[PET-OMat-S (machine-learned potential)] cubic PbTiO3 (Pm-3m), started as Pm-3m: average volume per atom = 13 Å³/atom; vs observed: PbTiO3 (P4mm): volume 12.66 Å³/atom (90 K, diffraction)
[GGA-PBE] F₆K₂Pt (P3̄m1, trigonal): cell length a = 5.911 Å, c-axis lattice parameter = 4.782 Å, volumetric mass density = 4.444 g/cc, mean NN distance = 2.187 Å; vs observed: a = 5.76, c = 4.64 Å (trigonal)
[DFT-LDA] GeN₄Si₂ (Pm, monoclinic), [010] axis strained uniaxially by -1%: strain energy per atom = 1.846 meV/atom, σ_uniaxial (tensile > 0) = -4.829 GPa
[GGA-PBE] W6CdPbSe6 (P-6): E_f = -0.2 eV/atom
[PET-OMat-S+D3(BJ) (machine-learned potential)] GaIn₂Sb₃ (I4̄m2, tetragonal): minimum optical phonon frequency ω_min at the Γ point (imaginary modes negative) = 35.27 cm-1
[r²SCAN+D3(BJ)] Mg5ZnO6 (P-3m1) (remark: doubtful: it includes the strain energy of another functional's geometry): E_f = -2.9 eV/atom
[GGA-PBE] C₂SiW (P3m1, trigonal), under biaxial strain of -1% in the (0001) plane: average volume per atom = 11 Å³/atom
[GGA-PBE] CdCuO2 (R3m): cell length a = 3.401 Å, c-axis lattice parameter = 16.98 Å, volumetric mass density = 6.092 g/cc, mean NN distance = 2.037 Å, distance from copper to the furthest atom in its first coordination sphere = 2.026 Å
[GGA-PBEsol] Ni₄YZn (Cmmm, orthorhombic): mean density of states in a window of roughly ±0.2 eV centred on E_F = 0.663 states/eV per atom
[MACE-MPA-0 (machine-learned potential)] AlAs₃GaIn (Cm, monoclinic): Debye temperature from elastic constants = 267.7 K
[r²SCAN] Mo₄SSeTe₆, freestanding sheet, biaxially strained in plane by -1.5% (remark: doubtful): workfunction = 4.8 eV
[GGA-PBE] Co₂NiSi₆ (I4/mmm, tetragonal), [110] axis strained uniaxially by -1%: mean density of states in a window of roughly ±0.2 eV centred on E_F = 0.255 states/eV per atom, strain energy per atom = 0.563 meV/atom, σ_uniaxial (tensile > 0) = -1.340 GPa
[PET-OMat-S (machine-learned potential)] CoCu₂Ni (P3m1, trigonal): average volume per atom = 11 Å³/atom
[GGA-PBE] I₄Li₂Mg (P4̄2m, tetragonal): volumetric mass density = 3.416 g/cc, mean NN distance = 2.776 Å, cell length a = 6.518 Å, c-axis lattice parameter = 6.246 Å, ⟨d⟩ from the Mg site to its 4 NNs = 2.767 Å
[DFT-LDA] B₅N₆Sc (P6̄2m, hexagonal): m_e* = 0.64 m0
[LAK] Ga₂InO₆Y (P3̄m1, trigonal), under biaxial strain of +1.5% in the (0001) plane: directional harmonic mean hole mass ⟨1/m_h*⟩⁻¹ = 2.101 m0
[r²SCAN] Mo₂Se₆Ti (P3̄m1, trigonal) (remark: doubtful: it includes the strain energy of another functional's geometry): E_f = -0.7 eV/atom
[GGA-PBEsol] Hg₂SSe (P3m1, trigonal): cell length a = 4.254 Å, c-axis lattice parameter = 6.963 Å, volumetric mass density = 7.794 g/cc, mean NN distance = 2.580 Å, shortest S–neighbor distance in the first coordination shell = 2.553 Å, distance from sulfur to the furthest atom in its first coordination sphere = 2.575 Å
[PET-OMat-S (machine-learned potential)] CaNa₃Se₄Y (P4̄3m, cubic): longitudinal wave speed c_L in a polycrystal = 3.919 km/s, aggregate shear-wave velocity V_S = 1.773 km/s, Debye temperature from elastic constants = 188.7 K
[HSE06@PBE] MoSe₃TeW (P3m1, trigonal), ε_biax = +1.6% in the (0001) plane, all other strains zero: calculated E_gap = 1.0 eV
[CHGNet 0.3.0 (machine-learned potential)] Al₂C₂TaZr₃ (P3m1, trigonal): average volume per atom = 17 Å³/atom
[SevenNet-l3i5 (machine-learned potential)] ZrSi2Ge3 (I-4m2) (remark: without LO-TO splitting): maximum zone-center phonon frequency (no LO-TO splitting) = 369 cm-1
[GGA-PBEsol] Cs₂HfS₃ (P2₁/m, monoclinic), uniaxial [001] strain of -2.25%, laterally clamped: strain energy per atom = 2.714 meV/atom, σ_uniaxial (tensile > 0) = -1.293 GPa
[GGA-PBEsol] O₈TiZr₃ (Amm2, orthorhombic): calculated direct band gap = 2.864 eV